Calculated properties

MgAg2SnSe4 [I-42m], +1% biaxial strain in the (100) plane, other dimensions held
functional: HSEsol
lowest zone-centre optic mode frequency (negative when imaginary): 39.17 1/cm

IrO2 [Pa-3]
functional: rev-vdW-DF2
average volume per atom: 9.9 A^3/atom
measured: IrO2 (P42/mnm): volume = 10.68 Å³/atom (diffraction)

IrPbCsH$_6$ [P3m1, no. 156]
functional: GGA-PBEsol
ΔE$_f$: -0.19 eV per atom

Ca4PSbBr2 [P2/m]
functional: r²SCAN
harmonic average of the effective mass of holes over crystal directions: 0.559 m0

AlPt$_2$Ti$_3$ [P4/mmm, no. 123]
functional: PET-OMat-S (machine-learned potential)
ΔE$_f$: -0.73 eV per atom

In6NP4As [R3]
functional: GGA-PBEsol
elastic constant C$_{44}$: 25.93 GPa
ν$_H$: 0.307
empirical Vickers hardness estimate: 4.679 GPa
longitudinal wave velocity of the polycrystalline aggregate: 4.602 km s⁻¹
polycrystalline transverse sound velocity: 2.429 km s⁻¹
Debye temperature (elastic): 281.2 K

Al$_3$CuTi$_2$ [Pm, no. 6]
functional: DFT-LDA
average volume per atom: 14.8 A^3/atom

NaGeP [R3m, no. 160]
functional: r²SCAN
harmonic average of the effective mass of holes over crystal directions: 0.447 m0

Zn$_2$CuZr [F$\bar{4}$3m, no. 216], lattice parameters set to ZrAuZn$_2$ values
functional: vdW-DF3-opt1
average DOS within approximately ±0.2 eV of the Fermi level: 0.392 states/eV per atom
mean Fermi velocity ⟨v$_F$⟩: 6.049 10⁵ m/s

ZrGeO$_4$ [Cmmm, no. 65], +1.6% equibiaxial strain in (010)
functional: r²SCAN
calculated electronic band gap: 1.74 eV

InTi$_3$N [Pm$\bar{3}$m, no. 221]
functional: DFT-LDA
average volume per atom: 13.9 A^3/atom

B$_2$NP [P3m1, no. 156], biaxially strained by +3% in the (10$\bar{1}$0) plane, cell otherwise fixed
functional: N12
ΔE vs. the undeformed cell: 26.85 meV/atom
avg. in-plane stress (+ = tension): 16.14 GPa